Calculated properties

Compound & Symmetry & Case & observed & Method & Remark & Volume per atom [A^3/atom] \\
\hline
barium lanthanum niobium oxide (Ba$_{2}$LaNbO$_{6}$) & C2/m, No. 12 & -1.6% biaxial strain in the (010) plane & unstrained Ba2LaNbO6 (C2/m): volume 15.61 Å³/atom (300 K, diffraction) & SevenNet-0 (machine-learned potential) & - & 16.4 \\
titanium hydride (Ti$_{4}$H$_{5}$) & P$\bar{4}$2m, No. 111 & -3% biaxial strain in the (001) plane & - & GGA-PBE & - & 8.9 \\
Zn2SeS & P3m1 & +1% uniaxial strain along [11-20] & - & PET-OMat-S (machine-learned potential) & - & 22.0 \\
cubic argentous oxide & Pn$\bar{3}$m, No. 224 & - & volume 17.50 Å³/atom (diffraction) & optB88-vdW & - & 18.6 \\
hafnium titanium vanadium oxide (Hf$_{2}$TiVO$_{8}$) & Cm, No. 8 & +1.2% biaxial strain in the (001) plane & - & GGA-PBEsol & - & 13.3 \\
hafnium tin oxide (HfSn$_{3}$O$_{8}$) & Pmmm, No. 47 & +4.5% biaxial strain in the (010) plane & - & PET-OMat-S (machine-learned potential) & - & 13.6 \\
Cd$_{5}$S$_{2}$Se$_{2}$Te & I$\bar{4}$m2, No. 119 & - & - & Stillinger-Weber (force field) & - & 27.6 \\
Ni$_{2}$Pt$_{2}$GeSi$_{3}$ & Pm, No. 6 & - & - & PET-MAD-S 1.6 (machine-learned potential) & - & 13.9 \\
tin monophosphide & F$\bar{4}$3m, No. 216 & - & - & LDA & - & 27.9 \\
TiTa2NbN4 & P2/m & at 3 GPa & - & GGA-PBEsol & - & 10.1 \\
LuYOsMg intermetallic & F$\bar{4}$3m, No. 216 & +0.8% uniaxial strain along [110] & - & PET-OMat-S (machine-learned potential) & - & 21.6 \\
Cr$_{3}$C$_{2}$N & P$\bar{6}$2m, No. 189 & - & - & GGA-PBE & doubtful & 8.2 \\
silver mercury nitride (AgHg$_{2}$N) & P4/mmm, No. 123 & - & - & GGA-PBEsol & - & 24.2 \\
SiSn & Cm & - & - & PW91 & - & 28.2 \\
rock-salt ScN & Fm-3m & - & volume 11.39 Å³/atom (diffraction) & GGA-PBE & - & 11.5 \\
TiSeS & P$\bar{3}$m1, No. 164 & - & - & PBE+D3(BJ) & - & 19.1 \\
LaSb$_{5}$O$_{12}$ & R$\bar{3}$m, No. 166 & -2.4% biaxial strain in the (0001) plane & unstrained LaSb5O12 (R-3m): volume 13.96 Å³/atom (293 K, diffraction) & GGA-PBEsol & - & 13.7 \\
HfSiN$_{2}$O & Cc, No. 9 & - & - & GGA-PBE & - & 15.4 \\
MoMn5Ir2 & Amm2 & - & - & GGA-PBEsol & - & 12.0 \\
akimotoite (magnesium metasilicate) & R$\bar{3}$, No. 148 & -3% biaxial strain in the (0001) plane & unstrained MgSiO3 (R-3): volume 8.75 Å³/atom (diffraction) & GGA-PBE & - & 8.7 \\
CoCuPt intermetallic & P6$_{3}$/mmc, No. 194 & - & - & GGA-PBEsol & - & 12.7 \\
InAlP2 & P-4m2 & -0.5% uniaxial strain along [110] & - & GGA-PBE & - & 23.4 \\
Ca$_{3}$Hg$_{2}$ intermetallic & P4/mbm, No. 127 & - & - & SevenNet-l3i5 (machine-learned potential) & - & 30.9 \\
EuGe2-type calcium disilicide & P$\bar{3}$m1, No. 164 & - & volume 22.25 Å³/atom (diffraction) & MACE-MPA-0 (machine-learned potential) & - & 21.2 \\